First-principles data

Formula  Symmetry  Case  Functional  Remark  Result  expt.
CaPd2As  Pnma  -  DFT-r2SCAN  -  volumetric mass density 7.35 g/cc; E_hull (compound itself excluded from the hull) -6 meV per atom; E_coh 4.15 eV per atom; total density of states (TDOS) at EF 0.40 per eV per atom  -
orthorhombic TaCoNi2  Amm2, No. 38  -  DFT-r2SCAN  -  ΔEf -0.3 eV per atom  -
monoclinic TiTa4  C2/m, No. 12  -  DFT-r2SCAN  -  ΔEf 0.0 eV per atom  -
rhombohedral Ba2La2CoTe2O12  R-3, No. 148  -  DFT-r2SCAN  -  magnetic moment per atom 0.0 μB/atom  saturation moment per atom = 0.1105 μB (powder, in a saturating field, 1.3 K, pulsed-field magnetisation)
tetragonal Sr3In2O5F2  I4/mmm, No. 139  -  DFT-r2SCAN  -  magnetic moment per atom 0.0 μB/atom  -
cubic Mg2C (magnesium methanide)  Fm-3m, No. 225  -  DFT-r2SCAN  -  volumetric mass density 2.53 g/cc; E_hull (compound itself excluded from the hull) 161 meV per atom; E_coh 3.52 eV per atom  density = 2.503 g/cm³ (cubic)
tetragonal Mg14ZnMnO16  P4/mmm, No. 123  -  PBEsol+DMFT at 600 K, paramagnetic  -  highest DMFT-calculated instantaneous local moment along the quantization axis 4.84 Bohr magnetons; maximum persistent local moment μ_loc (one Cartesian component, paramagnetic DMFT) 4.82 Bohr magnetons; calculated energy gap of the paramagnetic state from dynamical mean-field theory 3.81 eV  -
Nb2Se2S  P21/m  -  DFT-r2SCAN  -  modulus of elasticity in shear 43 GPa; elastic modulus 108 GPa  -
MnFeAl4  P4/mmm  (110) surface  DFT-r2SCAN  -  surface energy 1.5 J m⁻²  -
cubic CeRu4As12  Im-3, No. 204  -  DFT-r2SCAN  -  modulus of elasticity in shear 89 GPa; elastic modulus 220 GPa  -
tetragonal Cu2AlBSe4  I-4, No. 82  -  DFT-r2SCAN  -  volumetric mass density 5.20 g/cc; E_hull (compound itself excluded from the hull) 35 meV per atom; E_coh 3.92 eV per atom  -
wollastonite-type calcium metagermanate  -  -  G0W0 with the Bethe-Salpeter equation (from r2SCAN)  estimated for the indirect exciton, with the direct one at 5.90 eV  calculated optical gap E_opt from G_0W_0 plus the Bethe-Salpeter equation 5.76 eV  -
tetragonal Na2MgH4  I4/mmm, No. 139  -  r2SCAN+rVV10  -  volumetric mass density 1.45 g/cc; E_hull (compound itself excluded from the hull) 18 meV per atom; E_coh 2.21 eV per atom  -
SiTeS  C2/m  -  r2SCAN+rVV10  -  mean atomic volume 30 A^3/atom  -
triclinic MgSb2(PO4)2(OH)2  P1, No. 1  -  diffusion Monte Carlo on cohesion (with LDA's fixed nodes, against r2SCAN)  -  ΔE_coh (DMC − DFT) -0.03 eV per atom  -
orthorhombic LaCoSb3  Pbcm, No. 57  -  DFT-r2SCAN  -  incompressibility 66 GPa  -